Computed values

A neutral Ge self-interstitial (Ge_i) in Sn3GeS4Se4 (P-3m1) (pure-element reservoirs, 36-atom supercell) was studied in SevenNet-0+D3(BJ) (machine-learned potential), where its formation energy equals 0.11 eV.
A N-for-O substitution (N_O) (site 3 of 4) in YLuSi2O7 (C2) (14.3% N-doped) was studied in DFT (PBE), where its net spin moment of the cell equals 1 μB and its largest spin moment on one atom equals 0.490 μB.
vulcanite (copper monotelluride) was studied in DFT (LDA), where its density of states within about 0.2 eV of the Fermi level equals 0.366 states/eV per atom and its mean Fermi velocity equals 6.807 10⁵ m/s.
Within DFT (r2SCAN), Ta2CS(11-20) (R-3m) (thickness t = 14.6 Å) is found to have a work function of 3.96 eV.
A thin film exposing the (110) face of GaSb (gallium antimonide) (ca. 9 Å thick) was studied in HSE06@PBE, where its ionization energy equals 4.82 eV.
RbK5F6 (C2/m) was studied in HSEsol, where its calculated band gap equals 8.06 eV.
Within DFT (PBE), InGaAl2N4 (Pm) is found to have a calculated widest gap near the Fermi level of 1.882 eV and a calculated gap between filled and empty levels of 1.882 eV.
Within HSE06@PBE, Sn2GeSeTe2(11-20) (P3m1) (thickness t = 8.5 Å) is found to have an electron affinity of 3.85 eV.
Within DFT (PBEsol), In2GaSb2Bi(010) (Imm2) (thickness t = 4.6 Å) is found to have a surface energy of 0.38 J/m2.
Neutral Mo on the Cu site (Mo_Cu) (3-fold site) in Cu2SnMoS6 (R3) (supercell of 30 atoms) was studied in RPBE, where its density of states within about 0.4 eV of the Fermi level equals 0.439 states/eV per atom.
When TaSe2 (P63/mmc) is measured, the work function is 5.5 eV (film, 4 layers, in-situ ultraviolet photoemission). Within DFT (LDA), a two-dimensional structure of TaSe2 (tantalum diselenide) (P63/mmc) (4L) is found to have a work function of 5.51 eV.
LiFeP (P4/nmm) was studied in rSCAN, where its calculated band gap equals 0.00 eV.
Within DFT (PBEsol), the (001) surface of CuS2 (Pa-3) (11.4 Å film) is found to have a surface energy of 0.30 J/m2.
Within PET-OMat-S+D3(BJ) (machine-learned potential), Bi4Sb4S6TeSe5 (Pm) is found to have a formation energy of -0.32 eV/atom.
In experiments on undoped ZrO2 (phase not stated), the band gap is 5.8 eV. Hf substituting for Zr in anatase-type ZrO2 (I41/amd) (1 in 18) was studied in DFT (r2SCAN), where its calculated widest gap near the Fermi level equals 4.512 eV and its calculated gap between filled and empty levels equals 4.512 eV.
In experiments on CsI (Pm-3m), the ionisation energy is 6.45 eV (photoelectric threshold). B2 cesium iodide(110) (thickness t = 16.5 Å) was studied in DFT (PBE), where its ionization energy equals 4.95 eV.
NiRuCuAl (F-43m) was studied in DFT (PBE), where its density of states within about 0.4 eV of the Fermi level equals 1.049 states/eV per atom, its spin polarisation near the Fermi level equals -33.74 % and its largest spin moment on one atom equals 0.476 μB.
A neutral missing N atom (V_N) (site 3 of 4) in Al5InN6 (P2/m) (supercell of 24 atoms) was studied in DFT (PBEsol), where its mean outward shift of the defect site's first shell of neighbours equals -0.013 Å and its largest shift of a host atom equals 0.562 Å.
Within DFT (r2SCAN), VNbO4(110) (I41md) (thickness t = 4.7 Å) is found to have an electron affinity of 4.77 eV.
ordered Sn0.25Si0.25Ge0.5 (P3m1) was studied in DFT (PBEsol) (remark: doubtful), where its density of states within about 0.2 eV of the Fermi level equals 0.089 states/eV per atom.
A W-for-Hf substitution (W_Hf) in tetragonal hafnium dihydride (substitution level 1/16) was studied in DFT (r2SCAN), where its density of states within about 0.4 eV of the Fermi level equals 0.240 states/eV per atom.
HfZr2N3 (I4/mmm) was studied in PET-OMat-S (machine-learned potential), where its volume equals 12.0 Å³/atom.
Measurements on undoped Ta2O5 (phase not stated) find a band gap of 3.9 eV. A neutral missing O atom (V_O) (site 2 of 3) in Ta2O5 (tantalum pentoxide) (Cmmm) (supercell of 28 atoms) was studied in HSE06@PBE, where its calculated widest gap near the Fermi level equals 2.514 eV and its calculated gap between filled and empty levels equals 1.500 eV.
Within DFT (PBEsol), Cd3SSe2 (Cm) is found to have a formation energy of -0.57 eV/atom.
In experiments on HfO2 (phase not stated), the electron affinity is 2.5 eV. The (001) surface of HfO2 (hafnium oxide) (Pbca) (thickness t = 15.1 Å) was studied in DFT (PBE), where its electron affinity equals 3.83 eV.
The (110) surface of TiSnS4 (Imma) (12.5 Å film) was studied in hybrid DFT (HSE06), where its calculated band gap equals 1.26 eV.
Within MACE-MPA-0 (machine-learned potential), CaMnZn2 (P4/nmm) (remark: doubtful: it relaxed to a cell whose proportions differ from the given one's by over 8%) is found to have a formation energy of 0.08 eV/atom.
Within DFT (PBEsol), a neutral missing Te atom (V_Te) (site 2 of 2) in ordered GeS0.5Te0.5 (Cm) (pure-element reservoirs, 32-atom supercell) is found to have a formation energy of 1.68 eV.
The (10-10) surface of Hf3CN2 (P-3m1) (8.4 Å film) was studied in DFT (PBE), where its mean distance to the nearest neighbour equals 2.142 Å, its distance between the film's outermost nuclei equals 7.100 Å and its shortest distance between two atoms equals 2.022 Å.
RhPt(11-20) (R-3m) (thickness t = 8.2 Å) was studied in DFT (PBEsol), where its work function equals 5.17 eV.
RhCuAl2 (P4/mmm) was studied in DFT (PBEsol), where its volume equals 13.2 Å³/atom.
Ta2Ga3(100) (P4/m) (thickness t = 9.5 Å) was studied in DFT (r2SCAN), where its work function equals 3.93 eV.